Calculated properties

Task: estimate the PBEsol result for indium gallium arsenide (InGaAs₂) (Cm, monoclinic) (+0.75% equibiaxial strain in (001)).
Answer: volume per atom 25.6 A^3/atom

Q: What does HSE06 give for Zr₂Ru intermetallic (P3̄m1, trigonal)?
A: The volume per atom is 18.6 A^3/atom.

Q: What does PBEsol give for potassium zinc cadmium arsenide (KZn₂Cd₂As₃) (R3̄m, rhombohedral)?
A: The volume per atom is 23.8 A^3/atom.

Task: estimate the r2SCAN+rVV10 result for MnFe₇ intermetallic (Fm3̄m, cubic).
Answer: volume per atom 12.3 A^3/atom

Q: What does LDA give for Pb₅SeTe₄ (C2/m, monoclinic) (+3% equibiaxial strain in (010))?
A: The volume per atom is 33.0 A^3/atom.

Task: estimate the PBEsol result for manganese osmium silicide (Mn₂OsSi) (F4̄3m, cubic) (remark: not the ground state).
Answer: volume per atom 11.8 A^3/atom

Q: What does vdW-DF3-opt1 give for In3Sc2Os (P4/mmm)?
A: The volume per atom is 21.6 A^3/atom.

Task: estimate the SevenNet-0 (machine-learned potential) result for stannite Cu₂ZnSnS₄.
Answer: volume per atom 20.4 A^3/atom
In the lab, Cu2ZnSnS4 (I-4) shows a volume of 20.02 Å³/atom (293 K, diffraction).